Calculated properties

Compound & Space group & Case & Functional & Theoretical band gap [eV] & measured \\
\hline
BaSr2BPO3 & P63mc & - & MS-PBEl & 2.7 & - \\
delta1-molybdenum mononitride & - & +0.75% shear strain between [1-100] and [11-20] & SCAN+rVV10 & 0.0 & unstrained MoN (P63mc): band gap = 0 eV (a metal, no gap) \\
Rb2NaAsF6 & Fm-3m & - & evGW0@r²SCAN & 7.8 & - \\
ordered Mg0.25Hg0.25Zn0.5Te & Cm & - & HSEsol & 1.4 & - \\
Se & P3121 & - & OFR2 & 0.7 & band gap = 1.8 eV (hexagonal selenium, quoted experimental value) \\
ordered Rb0.5Na0.5AgSe & P-3m1 & - & MS-PBEl & 0.2 & - \\
RbKPtH2 (rubidium potassium platinum hydride) & R3m & - & HSE06 & 3.1 & - \\
GdAgO2 (gadolinium silver oxide) & R-3m & - & HSE12s & 3.9 & - \\
RbKS5 & Cm & - & HISS & 3.1 & - \\
L12 TiPd3 & - & -2% biaxial strain in the (001) plane & r²SCAN-L & 0.0 & - \\
LaAl2Si2 & P-3m1 & +3% biaxial strain in the (0001) plane, other dimensions held & PBEsol+SOC & 0.0 & - \\
W2NbS3Se3 & Cm & - & GFN1-xTB (tight binding) & 0.0 & - \\